Calculated properties

r2SCAN+rVV10 predicts that the (100) surface of CaZn2AlSi (space group I-4m2) (6.0 Å film) has a computed bandgap of 0.00 eV.
PET-OMat-S (machine-learned potential) gives Co2Sb3 (space group R-3c) a ΔH<sub>f</sub> of -0.11 eV/atom.
PBEsol gives Si substituting for Al (site 1 of 2) in Ga3Al2BAs6 (space group P3m1) (1 in 6) a computed E<sub>LUMO</sub> − E<sub>HOMO</sub> of 0.000 eV.
r2SCAN+SOC gives a (1 1 0)-oriented tetragonal Ta<sub>2</sub>Ru<sub>3</sub>IrAl<sub>2</sub> surface (space group No. 99) (10.8 Å slab) a workfunction of 4.70 eV.
r²SCAN predicts that a (0 1 0)-oriented orthorhombic CuNiSbS<sub>3</sub> surface (space group No. 19) (11.1 Å slab) has an IP of 5.29 eV.
r²SCAN predicts that the (11-20) surface of V2AlN (space group R-3m) (7.1 Å film) has a surface energy per unit area of 2.28 J m-2.
WC predicts that tetragonal La<sub>5</sub>CoSn (space group No. 123) has a D(E) averaged from about 0.4 eV below to about 0.4 eV above E<sub>F</sub> of 1.185 states/eV per atom.
r²SCAN predicts that Ir-site Mn (Mn<sub>Ir</sub>) (14-fold site) in rhombohedral Zr<sub>3</sub>Ir<sub>4</sub> (space group No. 148) (substitution level 1/16) has a substitutional energy of -0.01 eV.
r²SCAN gives Hf-site Ti (Ti<sub>Hf</sub>) (15-fold site) in hexagonal Hf<sub>5</sub>Ge<sub>3</sub> (space group No. 193) (substitution level 1/20) a unit-cell edge length a of 7.945 angstrom, a lattice parameter c of 5.529 angstrom, an average distance from the impurity site to the 15 nearest atoms of 3.188 angstrom and a per-atom volume change ΔV/V<sub>0</sub> of -0.547 %.
r2SCAN+rVV10 predicts that a (10-10)-oriented hexagonal Ti<sub>3</sub>Cu<sub>4</sub>Ge<sub>2</sub> surface (space group No. 189) (21.2 Å slab) has a D(E) averaged from about 0.2 eV below to about 0.2 eV above E<sub>F</sub> of 0.518 states/eV per atom.
r2SCAN+SOC predicts that Hf2Pt9Bi (space group P4/mmm) has a D(E) averaged from about 0.4 eV below to about 0.4 eV above E<sub>F</sub> of 0.407 states/eV per atom.
r²SCAN gives tetragonal RbNaMg<sub>2</sub>P<sub>2</sub> (space group No. 99) a ΔH<sub>f</sub> of -0.75 eV/atom.
r²SCAN gives P_Se in Zn3SSeTe (space group Imm2, no. 44) (site fraction 1/5) a substitutional energy of 1.87 eV.
PBEsol gives Te-site Br (Br<sub>Te</sub>) in rhombohedral LaYBiTe (space group No. 160) (substitution level 1/7) a D(E) averaged from about 0.4 eV below to about 0.4 eV above E<sub>F</sub> of 0.502 states/eV per atom.
PBEsol predicts that a (1 1 0)-oriented tetragonal ordered CoGa<sub>0.8</sub>Al<sub>0.2</sub> surface (space group No. 123) (6.0 Å slab) has a D(E) averaged from about 0.2 eV below to about 0.2 eV above E<sub>F</sub> of 0.965 states/eV per atom.
GW (G₀W₀@HSE06) gives monoclinic Bi<sub>4</sub>SnSiO<sub>10</sub> (space group No. 8) a computed bandgap of 3.93 eV.
optB86b-vdW gives the (0001) surface of Ru (space group R-3m) (17.1 Å film) a D(E) averaged from about 0.2 eV below to about 0.2 eV above E<sub>F</sub> of 1.039 states/eV per atom.
PBEsol predicts that a (001) slab of calcium peroxide (CaO<sub>2</sub>) (around 14 angstroms thick, outermost calcium swapped out for barium) (remark: doubtful) has an IP of 1.32 eV.
HSE06 gives tetragonal CsKH<sub>2</sub>Br<sub>4</sub> (space group No. 97) a cell volume per atom of 33.0 Å³/atom.
BLYP predicts that Si-site P (P<sub>Si</sub>) in trigonal Ge<sub>5</sub>Si (space group No. 157) (substitution level 1/6) has a computed E<sub>LUMO</sub> − E<sub>HOMO</sub> of 0.000 eV.
optB88-vdW predicts that monoclinic ZrW<sub>2</sub>MoSe<sub>5</sub>S<sub>3</sub> (space group No. 6) has a D(E) averaged from about 0.4 eV below to about 0.4 eV above E<sub>F</sub> of 0.318 states/eV per atom.
TM gives a neutral Ag antisite on the Au site (Ag<sub>Au</sub>) (next to 2 Ag, 7 Au and 2 Ge) in orthorhombic Au<sub>6</sub>Ag<sub>2</sub>Ge (space group No. 65) (vs. pure elements, 27 atoms/cell) (remark: doubtful: it includes the strain energy of another functional's geometry) a ΔE<sub>f</sub> of -0.04 eV.
evGW@r2SCAN gives rhombohedral Ca<sub>4</sub>PdO<sub>6</sub> (space group No. 167) a computed width of the largest electronic gap close to E<sub>F</sub> of 4.516 eV and a computed E<sub>LUMO</sub> − E<sub>HOMO</sub> of 4.516 eV.
PBEsol gives a (10-10) slab of MgCd<sub>3</sub>Zn<sub>2</sub>S<sub>6</sub> (~12 Å slab cut parallel to {11-20} of the hexagonal parent structure, with O occupying the outermost S sites) a conduction band minimum below the vacuum level of 4.11 eV.
HLE17 gives a (0 1 0)-oriented monoclinic GaAlTe<sub>3</sub> surface (space group No. 9) (12.6 Å slab) a computed bandgap of 1.00 eV.
optB88-vdW gives cubic barium stannate (space group No. 221) a G<sub>VRH</sub> of 91.52 GPa, an E<sub>Hill</sub> of 220.8 GPa, a VRH Poisson's ratio of 0.206, an aggregate compressional wave velocity V<sub>P</sub> of 6.036 km s⁻¹, a transverse elastic wave velocity in the polycrystal of 3.673 km s⁻¹ and an elastic Debye temperature θ<sub>D</sub> of 491.1 K. Measurements on BaSnO3 (Pm-3m) find a shear modulus of 99.9 GPa (cubic, ceramic), a Young's modulus of 244 GPa (cubic, ceramic, 298 K, about 95% dense), a Poisson's ratio of 0.22 (ceramic, 298 K, 95% dense, derived from measured E and G), a longitudinal speed of sound of 6.37 km/s (at 95% of full density, at room temperature, by ultrasonic pulse-echo, on a polycrystal), a transverse speed of sound of 3814 m/s (ceramic, 95% dense, ultrasonic pulse-echo) and a Debye temperature of 522 K (cubic, ceramic, from elastic constants, about 95% dense, ultrasonic pulse-echo).
r2SCAN+SOC predicts that a neutral Mo-on-Ta antisite (site 1 of 2) in Ta3Mo5 (space group Cmmm) (32-atom cell, Mo-rich) (remark: doubtful: it includes the strain energy of another functional's geometry) has a ΔE<sub>f</sub> of -0.13 eV.
HSE06 predicts that a neutral C interstitial (C<sub>i</sub>) in orthorhombic Si<sub>15</sub>C (space group No. 35) (32-atom supercell, Si-rich conditions) (remark: doubtful: it includes the strain energy of another functional's geometry) has a ΔE<sub>f</sub> of 1.50 eV.
PBEsol+DMFT gives a neutral Ag vacancy in ZrNi4Ag (space group F-43m) (24-atom cell) a largest local d moment surviving at long times in the paramagnet of 0.123 μB and a largest instantaneous d-shell moment m<sub>inst</sub> of 1.018 μB.
PBEsol gives a neutral Al antisite on the Se site (Al<sub>Se</sub>) (site 2 of 2) in orthorhombic CaAl<sub>2</sub>Se<sub>4</sub> (space group No. 66) (28 atoms per supercell) a net spin magnetic moment per cell of 1 μB and a highest spin magnetic moment among all atomic sites of 0.203 μB.
MACE-MPA-0 (machine-learned potential) predicts that Ru5Rh3Co4 (space group P3m1) has a ΔH<sub>f</sub> of 0.07 eV/atom.
HSE06 gives a (1 1 0)-oriented fluorite-type radium fluoride surface (6.7 Å slab) a surface energy per unit area of 0.41 J m-2.